Simulation summary

DFT-HSE06 gives MnSe (space group P63mc) a calculated band gap of 3.3 eV. Experiment gives MnSe (P63mc) a band gap of 3.5 eV (nanostructure, optical gap).
DFT-PBEsol predicts that rhombohedral Fe3Co3As (space group R-3m, rhombohedral) has a calculated band gap of 0.0 eV.